DFT results

Y2GeCl2 [R-3m, #166], sheet, 2L | r2SCAN+D3(BJ) | calculated band gap 0.33 eV
K4SnPbSe2Te2 [Pm, #6] | DFT (r2SCAN) | calculated band gap 1.20 eV
CaYO2Cl [C2/m], (010) surface, 3.9 Å film | hybrid DFT (HSE06) | calculated band gap 4.86 eV
SrPt2CuGa (1 0 0) [I-4m2, #119], slab thickness = 8.3 Å | HISS | calculated band gap 0.00 eV
Cs2SnPbSe6 [P1, #1] | hybrid DFT (HSE06) (remark: doubtful: it relaxed to a cell whose proportions differ from the given one's by over 8%) | calculated band gap 1.43 eV
In2ZrF6 (0 1 0) [C2/m, #12], slab thickness = 7.7 Å | DFT (r2SCAN) | calculated band gap 3.39 eV
Y4NbN5 [I4, #79] | PBEsol+DMFT | calculated band gap 0.00 eV
SrPtAs (11-20) [P-6m2, #187], slab thickness = 10.6 Å | hybrid DFT (HSE06) | calculated band gap 0.00 eV [measured: bulk SrPtAs (P63/mmc): band gap 0 eV (a metal, no gap)]
Pb3S2Se [P21/m, #11] | hybrid DFT (HSE06) | calculated band gap 0.87 eV
ZrNiGe (1 0 0) [P4/nmm, #129], slab thickness = 13.3 Å | DFT (r2SCAN) | calculated band gap 0.00 eV
FeNiZn2 (1 1 0) [P4/mmm, #123], slab thickness = 7.4 Å | HSE12s | calculated band gap 0.00 eV
Sc5RhPd4 (1 1 0) [P4/mmm, #123], slab thickness = 9.2 Å | DFT (PBEsol) | calculated band gap 0.00 eV